1. monoclinic Y₂O₃ (C2/m): Boltzmann equation in r²SCAN share of the lattice thermal conductivity that is tunnelling between modes at 300 K by the Boltzmann equation in r2SCAN 12.61 %, ratio of the best direction's lattice thermal conductivity to the worst's at 300 K by the Boltzmann equation in r2SCAN 1.35, lattice thermal conductivity in its worst direction at 300 K by the Boltzmann equation in r2SCAN 3.99 W/(m K), mean width of the phonons, as a share of their frequency, at 300 K by the Boltzmann equation in r2SCAN 3.55 %, mean lattice thermal conductivity at 300 K by the Boltzmann equation in r2SCAN 4.60 W/(m K), mean lattice thermal conductivity in r2SCAN at 300 K in grains of 20 nm 2.39 W/(m K); vs experimental value: Y2O3 (Ia-3): thermal conductivity 14 W/(m K) (293 K)
2. trigonal Y₂O₂Se (P3̄m1): Boltzmann equation in r²SCAN share of the lattice thermal conductivity that is tunnelling between modes at 300 K by the Boltzmann equation in r2SCAN 0.81 %, ratio of the lattice thermal conductivity in r2SCAN at 300 K in the best direction to that in the worst 1.16, lattice thermal conductivity in r2SCAN at 300 K in the worst direction 13.6 W/(m K), mean width of the phonons, as a share of their frequency, in r2SCAN at 300 K 1.1 %, mean lattice thermal conductivity at 300 K by the Boltzmann equation in r2SCAN 15.03 W/(m K)
3. monoclinic Al₁₀Si₂O₁₉ (Pm): Boltzmann equation in r²SCAN+rVV10 share of the lattice thermal conductivity that is tunnelling between modes at 300 K by the Boltzmann equation in r2SCAN 3.85 %, ratio of the best direction's lattice thermal conductivity to the worst's at 300 K by the Boltzmann equation in r2SCAN 4.92, lattice thermal conductivity in its worst direction at 300 K by the Boltzmann equation in r2SCAN 6.93 W/(m K), mean width of the phonons, as a share of their frequency, at 300 K by the Boltzmann equation in r2SCAN 0.89 %, mean lattice thermal conductivity in r2SCAN with dispersion forces at 300 K 16.3 W/(m K)
4. trigonal ZnHfN₂ (P3m1): Boltzmann equation in r²SCAN share of the lattice thermal conductivity that is tunnelling between modes at 300 K by the Boltzmann equation in r2SCAN 2.47 %, ratio of the best direction's lattice thermal conductivity to the worst's at 300 K by the Boltzmann equation in r2SCAN 1.35, lattice thermal conductivity in its worst direction at 300 K by the Boltzmann equation in r2SCAN 7.05 W/(m K), mean width of the phonons, as a share of their frequency, at 300 K by the Boltzmann equation in r2SCAN 3.32 %, mean lattice thermal conductivity at 300 K by the Boltzmann equation in r2SCAN 8.67 W/(m K), mean lattice thermal conductivity in r2SCAN at 300 K in grains of 20 nm 3.67 W/(m K)
5. monoclinic CuHgInTe₃ (Cm): Boltzmann equation in r²SCAN share of the lattice thermal conductivity that is tunnelling between modes at 300 K by the Boltzmann equation in r2SCAN 3.83 %, mean width of the phonons, as a share of their frequency, at 300 K by the Boltzmann equation in r2SCAN 3.41 %
6. orthorhombic Ga₅P₃Se₃ (Pmm2): Boltzmann equation in r²SCAN+rVV10 share of the lattice thermal conductivity that is tunnelling between modes at 300 K by the Boltzmann equation in r2SCAN 0.68 %, ratio of the best direction's lattice thermal conductivity to the worst's at 300 K by the Boltzmann equation in r2SCAN 2.11, lattice thermal conductivity in its worst direction at 300 K by the Boltzmann equation in r2SCAN 8.31 W/(m K), mean width of the phonons, as a share of their frequency, at 300 K by the Boltzmann equation in r2SCAN 0.73 %, mean lattice thermal conductivity at 300 K by the Boltzmann equation in r2SCAN 11.96 W/(m K), mean lattice thermal conductivity in r2SCAN with dispersion forces at 300 K in grains of 20 nm 3.091 W/(m K)
7. orthorhombic Na₃BeAlSi₂O₈ (P2₁2₁2): Boltzmann equation in r²SCAN share of the lattice thermal conductivity that is tunnelling between modes at 300 K by the Boltzmann equation in r2SCAN 18.00 %, mean width of the phonons, as a share of their frequency, at 300 K by the Boltzmann equation in r2SCAN 2.60 %, mean lattice thermal conductivity at 300 K by the Boltzmann equation in r2SCAN 4.02 W/(m K)
8. tetragonal BeAl₂Te₄ (I4̄): Boltzmann equation in r²SCAN share of the lattice thermal conductivity that is tunnelling between modes at 300 K by the Boltzmann equation in r2SCAN 0.41 %, ratio of the best direction's lattice thermal conductivity to the worst's at 300 K by the Boltzmann equation in r2SCAN 1.01, lattice thermal conductivity in its worst direction at 300 K by the Boltzmann equation in r2SCAN 9.79 W/(m K), mean width of the phonons, as a share of their frequency, in r2SCAN at 300 K 0.5 %, mean lattice thermal conductivity in r2SCAN at 300 K 9.88 W/(m K)
9. trigonal InGeO₃ (P3̄1m): Boltzmann equation in r²SCAN share of the lattice thermal conductivity that is tunnelling between modes at 300 K by the Boltzmann equation in r2SCAN 1.00 %, ratio of the best direction's lattice thermal conductivity to the worst's at 300 K by the Boltzmann equation in r2SCAN 1.85, lattice thermal conductivity in its worst direction at 300 K by the Boltzmann equation in r2SCAN 12.70 W/(m K), mean width of the phonons, as a share of their frequency, in r2SCAN at 300 K 1.1 %, mean lattice thermal conductivity in r2SCAN at 300 K 19.9 W/(m K)
10. trigonal CaZn₂P₂ (P3̄m1): Boltzmann equation in r²SCAN+rVV10 share of the lattice thermal conductivity that is tunnelling between modes at 300 K by the Boltzmann equation in r2SCAN 1.69 %, ratio of the best direction's lattice thermal conductivity to the worst's at 300 K by the Boltzmann equation in r2SCAN 1.51, lattice thermal conductivity in its worst direction at 300 K by the Boltzmann equation in r2SCAN 5.30 W/(m K), mean width of the phonons, as a share of their frequency, at 300 K by the Boltzmann equation in r2SCAN 2.18 %, mean lattice thermal conductivity in r2SCAN with dispersion forces at 300 K 7.09 W/(m K); vs experimental value: thermal conductivity 3.3 W/(m K) (295 K, experimental lattice thermal conductivity)
11. rhombohedral ordered Cd₀.₅Zn₀.₅Te₀.₅Se₀.₅ (R3m): Boltzmann equation in r²SCAN+rVV10 share of the lattice thermal conductivity that is tunnelling between modes at 300 K by the Boltzmann equation in r2SCAN 1.07 %, ratio of the best direction's lattice thermal conductivity to the worst's at 300 K by the Boltzmann equation in r2SCAN 1.12, lattice thermal conductivity in its worst direction at 300 K by the Boltzmann equation in r2SCAN 6.23 W/(m K), mean width of the phonons, as a share of their frequency, at 300 K by the Boltzmann equation in r2SCAN 1.88 %, mean lattice thermal conductivity in r2SCAN with dispersion forces at 300 K 6.72 W/(m K)
12. In2(CN2)3 (R-3c): Boltzmann equation in r²SCAN share of the lattice thermal conductivity that is tunnelling between modes at 300 K by the Boltzmann equation in r2SCAN 9.41 %, ratio of the best direction's lattice thermal conductivity to the worst's at 300 K by the Boltzmann equation in r2SCAN 1.90, lattice thermal conductivity in its worst direction at 300 K by the Boltzmann equation in r2SCAN 3.48 W/(m K), mean width of the phonons, as a share of their frequency, at 300 K by the Boltzmann equation in r2SCAN 2.60 %, mean lattice thermal conductivity in r2SCAN at 300 K 4.53 W/(m K)
13. Cu2ZnSnS4 (I-4): Boltzmann equation in r²SCAN share of the lattice thermal conductivity that is tunnelling between modes at 300 K by the Boltzmann equation in r2SCAN 1.45 %, ratio of the lattice thermal conductivity in r2SCAN at 300 K in the best direction to that in the worst 1.03, lattice thermal conductivity in r2SCAN at 300 K in the worst direction 9.29 W/(m K), mean width of the phonons, as a share of their frequency, in r2SCAN at 300 K 2.1 %, mean lattice thermal conductivity at 300 K by the Boltzmann equation in r2SCAN 9.38 W/(m K); vs experimental value: thermal conductivity 5.1 W/(m K) (single crystal, 295 K, 3-omega method)
14. orthorhombic Ga₂AlN₃ (Imm2): Boltzmann equation in r²SCAN share of the lattice thermal conductivity that is tunnelling between modes at 300 K by the Boltzmann equation in r2SCAN 0.07 %, ratio of the best direction's lattice thermal conductivity to the worst's at 300 K by the Boltzmann equation in r2SCAN 1.31, lattice thermal conductivity in its worst direction at 300 K by the Boltzmann equation in r2SCAN 114.26 W/(m K), mean width of the phonons, as a share of their frequency, at 300 K by the Boltzmann equation in r2SCAN 0.33 %, mean lattice thermal conductivity in r2SCAN at 300 K 127.03 W/(m K)
15. wurtzite MgSe: Boltzmann equation in r²SCAN share of the lattice thermal conductivity that is tunnelling between modes at 300 K by the Boltzmann equation in r2SCAN 0.15 %, ratio of the best direction's lattice thermal conductivity to the worst's at 300 K by the Boltzmann equation in r2SCAN 1.17, lattice thermal conductivity in its worst direction at 300 K by the Boltzmann equation in r2SCAN 23.59 W/(m K), mean width of the phonons, as a share of their frequency, at 300 K by the Boltzmann equation in r2SCAN 0.73 %, mean lattice thermal conductivity at 300 K by the Boltzmann equation in r2SCAN 24.89 W/(m K), mean lattice thermal conductivity in r2SCAN at 300 K in grains of 20 nm 5.22 W/(m K)
16. hexagonal YGaO₃ (P6₃cm): Boltzmann equation in r²SCAN share of the lattice thermal conductivity that is tunnelling between modes at 300 K by the Boltzmann equation in r2SCAN 6.85 %, ratio of the best direction's lattice thermal conductivity to the worst's at 300 K by the Boltzmann equation in r2SCAN 1.55, lattice thermal conductivity in its worst direction at 300 K by the Boltzmann equation in r2SCAN 9.58 W/(m K), mean width of the phonons, as a share of their frequency, in r2SCAN at 300 K 2.8 %, mean lattice thermal conductivity at 300 K by the Boltzmann equation in r2SCAN 11.35 W/(m K)
17. monoclinic ordered AgGaTe₁.₅S₀.₅ (C2): Boltzmann equation in r²SCAN+rVV10 share of the lattice thermal conductivity that is tunnelling between modes at 300 K by the Boltzmann equation in r2SCAN 12.30 %, ratio of the best direction's lattice thermal conductivity to the worst's at 300 K by the Boltzmann equation in r2SCAN 1.38, lattice thermal conductivity in its worst direction at 300 K by the Boltzmann equation in r2SCAN 0.61 W/(m K), mean width of the phonons, as a share of their frequency, at 300 K by the Boltzmann equation in r2SCAN 4.13 %, mean lattice thermal conductivity at 300 K by the Boltzmann equation in r2SCAN 0.75 W/(m K)
18. Cu2ZnSiSe4 (Pmn21): Boltzmann equation in r²SCAN share of the lattice thermal conductivity that is tunnelling between modes at 300 K by the Boltzmann equation in r2SCAN 3.00 %, ratio of the best direction's lattice thermal conductivity to the worst's at 300 K by the Boltzmann equation in r2SCAN 1.28, lattice thermal conductivity in its worst direction at 300 K by the Boltzmann equation in r2SCAN 4.22 W/(m K), mean width of the phonons, as a share of their frequency, at 300 K by the Boltzmann equation in r2SCAN 2.10 %, mean lattice thermal conductivity in r2SCAN at 300 K 4.88 W/(m K)
19. 2H-WSe₂: Boltzmann equation in r²SCAN+D4 share of the lattice thermal conductivity that is tunnelling between modes at 300 K by the Boltzmann equation in r2SCAN 0.00 %, mean lattice thermal conductivity at 300 K by the Boltzmann equation in r2SCAN 38.55 W/(m K), mean width of the phonons, as a share of their frequency, in r2SCAN with dispersion forces at 300 K 0.2 %, lattice thermal conductivity in r2SCAN with dispersion forces at 300 K in the worst direction 2.20 W/(m K), ratio of the best direction's lattice thermal conductivity to the worst's at 300 K by the Boltzmann equation in r2SCAN 25.75; vs experimental value: thermal conductivity 40 W/(m K) (in the basal plane, 295 K, time-domain thermoreflectance)
20. tetragonal Li₂ZnSiTe₄ (I4̄2m): Boltzmann equation in r²SCAN share of the lattice thermal conductivity that is tunnelling between modes at 300 K by the Boltzmann equation in r2SCAN 1.21 %, ratio of the best direction's lattice thermal conductivity to the worst's at 300 K by the Boltzmann equation in r2SCAN 2.13, lattice thermal conductivity in its worst direction at 300 K by the Boltzmann equation in r2SCAN 3.26 W/(m K), mean width of the phonons, as a share of their frequency, at 300 K by the Boltzmann equation in r2SCAN 1.06 %, mean lattice thermal conductivity in r2SCAN at 300 K 5.7 W/(m K)
21. triclinic Bi₄O₇ (P1̄): Boltzmann equation in r²SCAN+rVV10 share of the lattice thermal conductivity that is tunnelling between modes at 300 K by the Boltzmann equation in r2SCAN 37.03 %, ratio of the best direction's lattice thermal conductivity to the worst's at 300 K by the Boltzmann equation in r2SCAN 1.62, lattice thermal conductivity in its worst direction at 300 K by the Boltzmann equation in r2SCAN 1.02 W/(m K), mean width of the phonons, as a share of their frequency, at 300 K by the Boltzmann equation in r2SCAN 5.52 %, mean lattice thermal conductivity at 300 K by the Boltzmann equation in r2SCAN 1.34 W/(m K), mean lattice thermal conductivity in r2SCAN with dispersion forces at 300 K in grains of 20 nm 0.995 W/(m K)
22. pseudobrookite MgTi₂O₅: Boltzmann equation in r²SCAN share of the lattice thermal conductivity that is tunnelling between modes at 300 K by the Boltzmann equation in r2SCAN 7.14 %, ratio of the best direction's lattice thermal conductivity to the worst's at 300 K by the Boltzmann equation in r2SCAN 1.17, lattice thermal conductivity in its worst direction at 300 K by the Boltzmann equation in r2SCAN 9.31 W/(m K), mean width of the phonons, as a share of their frequency, at 300 K by the Boltzmann equation in r2SCAN 2.89 %, mean lattice thermal conductivity at 300 K by the Boltzmann equation in r2SCAN 9.97 W/(m K), mean lattice thermal conductivity in r2SCAN at 300 K in grains of 20 nm 3.82 W/(m K)
23. rocksalt BaTe (Fm3̄m): Boltzmann equation in r²SCAN+rVV10 share of the lattice thermal conductivity that is tunnelling between modes at 300 K by the Boltzmann equation in r2SCAN 0.48 %, ratio of the best direction's lattice thermal conductivity to the worst's at 300 K by the Boltzmann equation in r2SCAN 1.00, lattice thermal conductivity in its worst direction at 300 K by the Boltzmann equation in r2SCAN 9.78 W/(m K), mean width of the phonons, as a share of their frequency, at 300 K by the Boltzmann equation in r2SCAN 0.86 %, mean lattice thermal conductivity at 300 K by the Boltzmann equation in r2SCAN 9.78 W/(m K)
24. tetragonal CaTi₄O₉ (P4/n): Boltzmann equation in r²SCAN share of the lattice thermal conductivity that is tunnelling between modes at 300 K by the Boltzmann equation in r2SCAN 11.09 %, ratio of the best direction's lattice thermal conductivity to the worst's at 300 K by the Boltzmann equation in r2SCAN 1.49, lattice thermal conductivity in r2SCAN at 300 K in the worst direction 4.10 W/(m K), mean width of the phonons, as a share of their frequency, at 300 K by the Boltzmann equation in r2SCAN 1.46 %, mean lattice thermal conductivity at 300 K by the Boltzmann equation in r2SCAN 5.44 W/(m K)